When rock-salt RbH (Fm-3m, #225) is calculated with r2SCAN (remark: without LO-TO splitting), the highest zone-center phonon is 442 cm⁻¹.
We ran PBEsol on half-Heusler MgLiP (F-43m, #216) (remark: without LO-TO splitting) and found that its highest zone-center phonon is 348 cm⁻¹.
We ran r2SCAN on WO3 (P-421m) (remark: without LO-TO splitting) and found that its highest zone-center phonon is 1058 cm⁻¹.
When TaBiCa2O6 (P4/mmm, #123) is calculated with PBE (remark: without LO-TO splitting), the highest zone-center phonon is 771 cm⁻¹.
When HfS2 (P21/c, #14) is calculated with r2SCAN (remark: without LO-TO splitting), the highest zone-center phonon is 405 cm⁻¹. When HfS2 (P-3m1) is measured, the highest zone-centre phonon is 336 cm⁻¹ (single crystal, Raman scattering).
We ran rigid-ion Morse (force field) on orthorhombic tridymite (SiO2) (C2221, #20) (remark: without LO-TO splitting) and found that its highest zone-center phonon is 1115 cm⁻¹. In the lab, SiO2 (rutile (stishovite), P42/mnm) shows a highest zone-centre phonon of 967 cm⁻¹ (Raman scattering).
When half-Heusler CoTiSb (at 2 gigapascals) is calculated with rev-vdW-DF2 (remark: without LO-TO splitting), the highest zone-center phonon is 259 cm⁻¹. In experiments on CoTiSb (half-Heusler, F-43m) at ambient pressure, the highest zone-centre phonon is 264 cm⁻¹ (300 K, Raman spectroscopy).
When ε-FeSi (P213, #198) (at 16 gigapascals) is calculated with PET-OMAD-S (machine-learned potential) (remark: without LO-TO splitting), the highest zone-center phonon is 516 cm⁻¹. Measurements on FeSi (cubic B20, P213) at ambient pressure find a highest zone-centre phonon of 436 cm⁻¹ (Raman scattering).